compound	space group	case	method	remark	result	measured
tetragonal Ti2ZrPb3O9	#99	-	SevenNet-l3i5 (machine-learned potential)	without LO-TO splitting	maximum zone-center phonon frequency (no LO-TO splitting) 895 cm⁻¹	-
cubic V3ZrN4	#221	on the lattice of Hf3ZrN4	r2SCAN	-	total magnetic moment per atom 0.80 μB per atom	-
monoclinic calcium metavanadate	#12	at 1.5 GPa	PBE	-	calculated electronic band gap 2.73 eV	-
rhombohedral Fe2BiLaO6	#155	-0.8% biaxial strain in the (0001) plane	SevenNet-0 (machine-learned potential)	-	atomic volume 12.3 Å3/atom	-
monoclinic ordered Sn0.25Ge0.125Si0.625	#8	-	MACE-MPA-0 (machine-learned potential)	-	bulk modulus K 68 GPa	-
trigonal ordered In0.5Al1.5BN3	#156	-	HSE06	-	calculated electronic band gap 2.04 eV	-
LaAgO3	Pm-3m	at 10 GPa	PBE	-	D(E) averaged from about 0.2 eV below to about 0.2 eV above EF 0.170 states/eV per atom	-
orthorhombic AlYN2	#46	-	PBEsol	-	calculated electronic band gap 1.41 eV	-
wurtzite gallium phosphide	#186	+2.4% uniaxial strain along [11-20]	PBEsol	-	lowest zone-center optical phonon frequency (negative if imaginary) 72.34 cm⁻¹	-
BaCuF4	Cmc21	+2% uniaxial strain along [100]	r2SCAN	-	calculated electronic band gap 0.00 eV	-
orthorhombic ordered In0.75Ga0.25P	#25	+1.5% biaxial strain in the (001) plane	PBE+D3(BJ)	-	conduction-band effective mass 0.06 m_e	-
ScTaC2	P63/mmc	+1% biaxial strain in the (11-20) plane	PBE	-	D(E) averaged from about 0.2 eV below to about 0.2 eV above EF 0.160 states/eV per atom; E_strain 3.306 meV per atom; average in-plane stress (σxx + σyy)/2 (tensile > 0) 4.571 GPa	-
tetragonal BiAlPd4Y4	#83	+3% uniaxial strain along [100]	revTPSS	-	D(E) averaged from about 0.2 eV below to about 0.2 eV above EF 0.601 states/eV per atom	-
rhombohedral PbSi5N8	#166	+4.5% biaxial strain in the (0001) plane	PBEsol	-	strain component in the direction normal to (0001) -1.691 %	-
hexagonal Mo3TaS6Te2	#187	-	PBE+D3(BJ)	-	unit cell dimension a 3.262 Å; lattice parameter c 24.93 Å; ρ 6.623 g/cm3; mean nearest-neighbour distance 2.500 Å	-
monoclinic PdPtTi2Si4	#6	-2% uniaxial strain along [010]	r2SCAN	-	unit cell dimension a 4.747 Å; cell parameter along the b axis 3.692 Å; lattice parameter c 6.724 Å; ρ 7.181 g/cm3; mean nearest-neighbour distance 2.442 Å; minimum first-shell distance around Ti 2.445 Å	-
ordered Bi2Te1.5Se1.5	-	two-dimensional crystal, +2.25% biaxial strain in its plane	PBE	-	conduction-band effective mass 0.10 m_e	-
rhombohedral PbZn2GeO6	#146	on the lattice of Zn2SnGeO6	HSE06	-	calculated electronic band gap 2.18 eV	-
titanium diselenide	-	two-dimensional crystal	RPBE	doubtful	D(E) averaged from about 0.2 eV below to about 0.2 eV above EF 0.245 states/eV per atom	-
tetragonal Ni2PtCoRu4	#123	-	MACE-MPA-0 (machine-learned potential)	-	formation enthalpy 0.15 eV/atom	-
baddeleyite titanium dioxide	-	+1% biaxial strain in the (100) plane	HSE06	-	calculated minimum direct band gap 3.826 eV	unstrained TiO2 (anatase, I41/amd): smallest direct gap = 3.98 eV (experiment quoted from earlier work)
trigonal Al2Nb3Ti3C4	#164	-1% biaxial strain in the (0001) plane	PET-OMAD-S (machine-learned potential)	-	E_strain 2.867 meV per atom; average in-plane stress (σxx + σyy)/2 (tensile > 0) -3.671 GPa	-
trigonal diiron silicide	#164	-	PBE	-	D(E) averaged from about 0.2 eV below to about 0.2 eV above EF 0.568 states/eV per atom; spin polarisation near the Fermi level 55.70 %; highest spin moment of any atom 2.565 Bohr magnetons	-
monoclinic TiSiC2	#8	+2.4% biaxial strain in the (001) plane, other dimensions held	PBE	-	calculated electronic band gap 0.99 eV	-